DFT results

When Ga5PAs4 in I-4 is calculated with GW (G0W0 from PBE), the calculated E$_{gap}$ is 1.2 eV. Experiment gives Ga5PAs4 (alloy, F-43m) a band gap of 1.62 eV (300 K).

We ran HSE03 on BAlP$_2$ in No. 156 and found that its calculated E$_{gap}$ is 1.0 eV.

We ran r²SCAN on A15 Nb3Sn in Pm-3n (at 6 GPa) and found that its calculated E$_{gap}$ is 0.0 eV. In experiments on Nb3Sn (A15, Pm-3n) at ambient pressure, the band gap is 0 eV (a metal, no gap).

We ran rev-vdW-DF2 on a freestanding sheet of ordered Hf$_{0.75}$Ti$_{0.25}$Se$_2$ (uniaxial strain of +1% in the sheet plane, transverse to the shortest primitive vector) and found that its calculated E$_{gap}$ is 0.2 eV.

We ran WC on CdGa$_2$GeN$_4$ in No. 82 (biaxial ε$_∥$ = +1.5%, (001) plane) and found that its calculated E$_{gap}$ is 0.8 eV.

When ordered Ge$_{0.2}$Si$_{0.8}$C in No. 156 (with the lattice vectors of HfSi$_4$C$_5$) is calculated with GFN1-xTB (tight binding), the calculated E$_{gap}$ is 2.3 eV.

When Bi$_3$SbSeTe$_5$ in No. 8 is calculated with PBE+D3 (remark: doubtful: the gap is so narrow that the bands may be crossed or inverted), the calculated E$_{gap}$ is 0.1 eV.

When Zn2SeTe in P3m1 is calculated with PBE, the calculated E$_{gap}$ is 0.5 eV. Experimentally, ZnSe0.5Te0.5 (alloy, F-43m) has a band gap of 2.12 eV.

When Cd3BN3 in P4/mmm (+2% uniaxial strain along [100]) is calculated with r²SCAN, the calculated E$_{gap}$ is 0.0 eV.

We ran HSE06 on Sb$_2$Se$_2$Te in No. 166 (biaxial ε$_∥$ = +1%, (0001) plane) and found that its calculated E$_{gap}$ is 0.4 eV.

When a sheet of CdBi2Se4 is calculated with HSE06+D3(BJ), the calculated E$_{gap}$ is 1.4 eV.

We ran GW (G0W0 from PBE) on Sr$_2$ZnN$_2$ in No. 139 and found that its calculated E$_{gap}$ is 1.7 eV.

When Cr$_4$AlN$_3$ in No. 194 is calculated with PBE, the calculated E$_{gap}$ is 0.0 eV.

When Au$_2$Ni$_3$Sn$_2$ in No. 8 (ε_[010] = -1.6%, uniaxial) is calculated with r²SCAN, the calculated E$_{gap}$ is 0.0 eV.

We ran GW (G0W0 from PBE) on HfSnS4 in P-3m1 (+1.6% uniaxial strain along [11-20]) and found that its calculated E$_{gap}$ is 1.8 eV.

When ordered In$_{0.5}$Ga$_{0.5}$AlO$_3$ in No. 146 (biaxial ε$_∥$ = -2%, (10-10) plane) is calculated with PBE, the calculated E$_{gap}$ is 3.1 eV.